In the lab, AgAlO2 (R-3m) shows an optical gap of 3.6 eV (powder, diffuse reflectance). hybrid DFT (HSE06) predicts that delafossite AgAlO₂ [R3̄m, No. 166] has a computed electronic band gap of 2.75 eV. optB88-vdW predicts that Mo1 S1 Ta1 Te3 [P3m1, No. 156] (uniaxial strain ε = -3.6% along [11̄00]) has a computed electronic band gap of 0.00 eV. DFT (PBEsol) predicts that Li2 O5 Sn2 [Ccc2, No. 37] (uniaxial strain ε = +1.5% along [010]) has a computed electronic band gap of 1.88 eV. HSE06@PBE gives PbGePBr [Pmn21] (-2% biaxial strain in the (010) plane) a computed electronic band gap of 0.63 eV. DFT (r2SCAN) gives AlGaN2 [P3m1] (-3% biaxial strain in the (11-20) plane) a computed electronic band gap of 3.58 eV. DFT (PBEsol) predicts that ZrTi3Si4 [Pm] (-3% uniaxial strain along [010]) has a computed electronic band gap of 0.00 eV. In experiments on CdS (P63mc), the band gap is 2.4 eV (greenockite). GW (G0W0@PBE) gives wurtzite CdS [P6₃mc, No. 186] a computed electronic band gap of 2.05 eV. GLLB-SC gives Ge4 S1 Se2 Te1 [Pm, No. 6] (uniaxial strain ε = +4.5% along [010]) a computed electronic band gap of 0.97 eV. HSE06@PBE gives Mo4 S1 Se1 Te6 [Pm, No. 6] a computed electronic band gap of 1.03 eV. Experimentally, O4 Si1 Zr1 (I41/amd) has a band gap of 7.1 eV (estimate from synchrotron-excited luminescence spectra). DFT (PBEsol) gives O4 Si1 Zr1 [Cmc2₁, No. 36] a computed electronic band gap of 5.02 eV. WC predicts that double perovskite Ba₂InTaO₆ has a computed electronic band gap of 4.23 eV. hybrid DFT (HSE06) gives In2Ga2SSe3 [P3m1] (-1% biaxial strain in the (0001) plane) a computed electronic band gap of 1.58 eV. HSE06@PBE predicts that MgCdSSe [Pmm2] (+0.5% uniaxial strain along [010]) has a computed electronic band gap of 2.55 eV. DFT (PBE) gives RbNiCl3 [P63/mmc] (-1.5% biaxial strain in the (0001) plane) a computed electronic band gap of 1.13 eV. Experimentally, Cd0.5Zn0.5S0.5Se0.5 (wurtzite, P63mc) has a band gap of 2.45 eV (film, 300 K, optical transmission). PBE0 gives Cd1 S1 Se1 Zn1 [R3m, No. 160] a computed electronic band gap of 2.45 eV. DFT (PBEsol) gives Au4 Y3 [R3̄, No. 148] a computed electronic band gap of 0.00 eV. DFT (PBE) predicts that Ag1 Cl6 Cs2 Sc1 [Fm3̄m, No. 225] has a computed electronic band gap of 3.30 eV. DFT (PBEsol) gives Ag1 Al1 Cu1 [P3m1, No. 156] (external pressure of 9 GPa) a computed electronic band gap of 0.00 eV. DFT (PBE) gives Cd3 Te4 Zn1 [P4̄3m, No. 215] (uniaxial strain ε = -2.4% along [110]) a computed electronic band gap of 0.61 eV. PBEsol+D3(BJ) predicts that Cu2 Ga1 In1 O4 [P2/m, No. 10] (uniaxial strain ε = -2% along [100]) has a computed electronic band gap of 0.72 eV. r2SCAN0 gives C4 Pb1 Si3 [P3m1, No. 156] (+1.5% uniaxial deformation along [112̄0], cell otherwise fixed) a computed electronic band gap of 1.85 eV. When SrTiO3 (perovskite, I4/mcm) is measured, the band gap is 3.25 eV (single crystal, 8 K, time-gated photoluminescence). DFT (r2SCAN) predicts that tetragonal SrTiO3 [I4/mcm] (+1% uniaxial strain along [001]) has a computed electronic band gap of 2.32 eV. rev-vdW-DF2 predicts that TaWS4 [P-6m2] (-2% biaxial strain in the (0001) plane) has a computed electronic band gap of 0.00 eV. DFT (PBE) predicts that Cu2 Ga1 Sr1 [R3̄m, No. 166] (uniaxial strain ε = -1% along [0001]) has a computed electronic band gap of 0.00 eV.